* In2Zn2CdO6 (R3m, no. 160): SevenNet-l3i5 (machine-learned potential) lowest optical phonon at the zone centre (negative if imaginary) 42.98 cm⁻¹
* Ni3Co3Fe2 (Pmc2_1, no. 26), sheared by +1.8% between the [001] and [010] axes: PBEsol calculated band gap 0.0 eV
* Ti6HfN7 (I4/mmm, no. 139), -2% isotropic strain within the (001) plane: r2SCAN volume 10 Å³/atom
* NiTa3Si4 (Pm, no. 6): PBEsol volume 14 Å³/atom
* ordered Mg0.5Zn0.5O (R-3m, no. 166): mBJ mean electron mass 0.39 m_e
* MnFeNi6 (P4/mmm), +2.4% uniaxial strain along [001]: PBE density of states within about 0.2 eV of the Fermi level 0.735 states/eV per atom, spin polarisation near the Fermi level -43.16 %, largest spin moment on one atom 3.348 μB, energy relative to the unstrained cell 3.300 meV/atom, uniaxial stress, positive in tension 3.978 GPa
* cubic CdS (F-43m, no. 216): PBEsol (remark: without LO-TO splitting) top optical phonon 232 cm-1; vs measured: CdS (F-43m): highest zone-centre phonon = 246 cm⁻¹ (film, 4.1 nm, 100 K, in situ resonant Raman)
* CsCl-type AlRu: PBEsol (remark: without LO-TO splitting) top optical phonon 322 cm-1
* Ga3In3P5As (P3m1, no. 156): GFN1-xTB (tight binding) lowest optical phonon at the zone centre (negative if imaginary) 22.03 cm⁻¹
* SnSc3B (Pm-3m, no. 221), at 6 gigapascals: PBEsol calculated band gap 0.0 eV
* WTaSe2Te2 (P3m1, no. 156): PBEsol (remark: doubtful) density of states within about 0.4 eV of the Fermi level 0.463 states/eV per atom
* Sc3PO7 (R3m, no. 160): MACE-MPA-0 (machine-learned potential) lowest optical phonon at the zone centre (negative if imaginary) 47.23 cm⁻¹
* ordered Hf0.75Ti0.25O2 (I-42m, no. 121): PBE (remark: without LO-TO splitting) top optical phonon 726 cm-1
* ScSbSeTe2, sheet, +0.5% uniaxial strain along the shortest lattice vector: LDA calculated smallest direct gap 0.794 eV
* RuMnAs (P-62m, no. 189), -1% isotropic strain within the (0001) plane: PBE volume 15 Å³/atom; vs measured: unstrained RuMnAs (P-62m): volume = 14.76 Å³/atom (diffraction)
* Sn (P4/nmm), -2% uniaxial strain along [001]: LDA calculated band gap 0.0 eV; vs measured: unstrained Sn (α): band gap = 0.0 eV (300 K, direct)